{"formula": "cubic ZrN", "sg": "Fm3̄m, #225", "case": "on the lattice of NbN", "xc": "r2SCAN", "theoretical band gap [eV]": 0.00, "experiment": "unstrained ZrN (Fm-3m): band gap = 0 eV (a metal, no gap)"}
{"formula": "half-Heusler NbFeSb", "case": "+3% uniaxial strain along [001]", "xc": "GW (G0W0 from PBEsol)", "theoretical band gap [eV]": 0.29, "experiment": "unstrained NbFeSb (F-43m): band gap = 0.41 eV (room-temperature FTIR reflectance)"}
{"formula": "orthorhombic K₂PdBr₃Cl", "sg": "Amm2, #38", "xc": "LDA", "remark": "doubtful: it includes the strain energy of another functional's geometry", "formation energy [eV/atom]": -1.44}
{"formula": "cubic Pt", "sg": "Fm3̄m, #225", "xc": "PBEsol", "density of states within about 0.2 eV of the Fermi level [states/eV per atom]": 1.792, "mean Fermi velocity [10⁵ m/s]": 4.248, "shear modulus (Hill average) [GPa]": 68.45, "Young's modulus (Hill average) [GPa]": 190.0, "elastic constant C11 [GPa]": 350.8, "elastic constant C12 [GPa]": 249.6, "experiment": "shear modulus = 61 GPa (polycrystal, 291 K, pure, cast), Young's modulus = 173 GPa (fcc), C11 = 347 GPa (cubic, single crystal, 298 K), C12 = 250.7 GPa (fcc, 298 K)"}
{"formula": "Y3InN4", "sg": "R-3m", "xc": "r2SCAN", "shear modulus (Hill average) [GPa]": 104.1, "Young's modulus (Hill average) [GPa]": 259.8, "elastic constant C11 [GPa]": 332.7, "elastic constant C12 [GPa]": 101.8, "elastic constant C13 [GPa]": 87.35}
{"formula": "SnPtS₂Se₂", "case": "ultrathin sheet", "xc": "PBE", "ionization energy [eV]": 5.42}
{"formula": "trigonal YBiIn₂O₆", "sg": "P3̄m1, #164", "xc": "PBEsol", "hole mass (harmonic mean over directions) [m_e]": 1.691}
{"formula": "orthorhombic PdSeS", "sg": "Pca2₁, #29", "case": "+0.8% biaxial strain in the (001) plane", "xc": "rev-vdW-DF2", "volume [Å³/atom]": 19.9}
{"formula": "tetragonal Y₄Pd₄AlBi", "sg": "P4/m, #83", "case": "+3% uniaxial strain along [100], other dimensions held", "xc": "PBE", "mean distance to the nearest neighbour [Å]": 2.872, "shortest distance from Y to its first shell of neighbours [Å]": 2.891, "longest distance from Y to its first shell of neighbours [Å]": 3.507}
{"formula": "hexagonal MgCu₂ZrO₄", "sg": "P6̄m2, #187", "xc": "rigid-ion Morse (force field)", "volume [Å³/atom]": 11.6}
{"formula": "VCoSi", "sg": "P-62m", "xc": "LDA", "density of states within about 0.2 eV of the Fermi level [states/eV per atom]": 1.137}
{"formula": "tetragonal ThBiSe", "sg": "P4/nmm, #129", "xc": "SevenNet-l3i5 (machine-learned potential)", "lowest optical phonon at the zone centre (negative if imaginary) [cm⁻¹]": 37.36}
{"formula": "HfZrTiN3", "sg": "P3m1", "case": "+1.5% biaxial strain in the (0001) plane", "xc": "PBE", "lattice constant a [Å]": 3.216, "lattice constant c [Å]": 7.620, "density [g/cm³]": 8.749, "mean distance to the nearest neighbour [Å]": 2.226, "shortest distance from Zr to its first shell of neighbours [Å]": 2.270, "longest distance from Zr to its first shell of neighbours [Å]": 2.324}
{"formula": "hexagonal WVS₄", "sg": "P6̄m2, #187", "xc": "PBE", "remark": "doubtful: it includes the strain energy of another functional's geometry", "formation energy [eV/atom]": -0.92}
{"formula": "trigonal HfTa₂NbN₄", "sg": "P3m1, #156", "case": "P3m1 order with 10% unlike pairs", "xc": "r2SCAN", "remark": "doubtful: it includes the strain energy of another functional's geometry", "formation energy [eV/atom]": -1.39}
{"formula": "TaNb3C4", "sg": "Cmmm", "case": "-2% biaxial strain in the (001) plane", "xc": "PBE", "density of states within about 0.2 eV of the Fermi level [states/eV per atom]": 0.337, "energy relative to the unstrained cell [meV/atom]": 19.46, "mean in-plane stress, positive in tension [GPa]": -14.05}
{"formula": "In4SeS3", "sg": "Pm", "xc": "PBEsol", "lattice constant a [Å]": 4.423, "lattice constant b [Å]": 3.993, "lattice constant c [Å]": 10.77, "density [g/cm³]": 5.541, "mean distance to the nearest neighbour [Å]": 2.542, "β of the conventional cell [°]": 90.31}
{"formula": "Sb2OSe2", "sg": "P4/nmm", "xc": "PBE+D3(BJ)", "volume [Å³/atom]": 21.8}
{"formula": "AlBNAs", "sg": "P3m1", "xc": "LDA", "remark": "doubtful", "density of states within about 0.2 eV of the Fermi level [states/eV per atom]": 0.124}
{"formula": "orthorhombic Mg₃PAs", "sg": "Pmm2, #25", "case": "+3% biaxial strain in the (010) plane", "xc": "SevenNet-l3i5 (machine-learned potential)", "volume [Å³/atom]": 24.2}
{"formula": "rhombohedral ordered Sn₀.₂₅Si₀.₇₅", "sg": "R3m, #160", "case": "+1.5% uniaxial strain along [0001]", "xc": "RPBE", "theoretical smallest direct gap [eV]": 0.240}
{"formula": "monoclinic InAlAsP", "sg": "Pm, #6", "xc": "SevenNet-0 (machine-learned potential)", "lowest optical phonon at the zone centre (negative if imaginary) [cm⁻¹]": 59.94}
{"formula": "tetragonal Ba₂ZrTiO₆", "sg": "P4/mmm, #123", "case": "+2.25% shear strain between [001] and [100]", "xc": "MACE-MPA-0 (machine-learned potential)", "energy relative to the unstrained cell [meV/atom]": 2.042, "shear stress [GPa]": 2.045}
{"formula": "trigonal K₃CuCr₂O₈", "sg": "P3̄m1, #164", "xc": "PBE", "lowest optical phonon at the zone centre (negative if imaginary) [cm⁻¹]": 45.76}